Calculated properties

Q: What does PBE give for FeS₄ (space group P2₁/c)?
A: The density is 2.81 g/cm³, the energy above competing phases is 271 meV/atom and the cohesive energy is 3.48 eV/atom.

Task: estimate the r²SCAN result for As₂La₂Pt (space group P6₃/mmc).
Answer: volume 25.4 Å³ per atom

Task: estimate the r2SCAN, from the elastic constants result for MgNb₂O₉Sr₃ (space group P-3m1).
Answer: longitudinal sound speed of a polycrystal 7.14 km/s, shear sound speed of a polycrystal 4.12 km/s and Debye temperature from the elastic constants 581 K

Q: What does HSEsol give for BaGeK₂Se₄ (space group I-42m)?
A: The volume is 29.5 Å³ per atom.

Q: What does r²SCAN give for AgF (space group R-3m)?
A: The volume is 14.3 Å³ per atom.
When AgF (Fm-3m) is measured, the volume is 14.89 Å³/atom (diffraction).

Task: estimate the HSE06 result for gamma-GeSe (space group P63mc).
Answer: theoretical band gap 0.22 eV
When GeSe (P63mc) is measured, the optical gap is 0.5 eV (nanostructure, doped, 295 K, synchrotron FTIR absorbance).

Q: What does r²SCAN give for BrCl₃MnRb (space group R3)?
A: The theoretical band gap is 1.20 eV.

Task: estimate the r²SCAN result for BLaNi₂P₂ (space group I4/mmm).
Answer: volume 14.7 Å³ per atom

Task: estimate the r²SCAN result for CrFeSi₂Y (space group P4/nmm).
Answer: net moment 0.00 μB per atom

Task: estimate the r2SCAN+U+rVV10 result for GeMnNaO₄ (space group Pnma) (remark: the magnetic order is undecided).
Answer: largest atomic moment 3.30 μB, magnetisation 0.60 T and lead of parallel spins over the best other order 1 meV per magnetic atom

Q: What does r2SCAN+rVV10 give for β-BiI (space group C2/m)?
A: The energy of formation is -0.33 eV per atom.
As measured, it has a formation enthalpy of -13.33 kcal/mol (298 K).

Q: What does PBE give for Cs₂Pt (space group P6₃/mmc)?
A: The energy of formation is 0.01 eV per atom.

Q: What does HSE06 give for Cl₂V (space group Pmma)?
A: The volume is 24.0 Å³ per atom.

Task: estimate the r2SCAN0 result for LiYF4 (space group P3).
Answer: theoretical least direct gap 11.85 eV, density 4.34 g/cm³ and energy above competing phases 59 meV/atom
When LiYF4 (I41/a) is measured, the optical gap is 10.7 eV (single crystal, reflection spectra). When LiYF4 (tetragonal, I41/a) is measured, the density is 3.99 g/cm³ (single crystal, undoped).

Task: estimate the the Hubbard-I limit (on PBEsol, with multiplets scaled to measurement) result for EuHO (space group P4/nmm).
Answer: charge-transfer energy from the filled bands to the 4f shell 3.0 eV and valence of the lanthanide in the Hubbard-I limit 3

Task: estimate the r²SCAN result for Li₄Pd₂SiSn (space group P-4m2).
Answer: energy of formation -0.56 eV per atom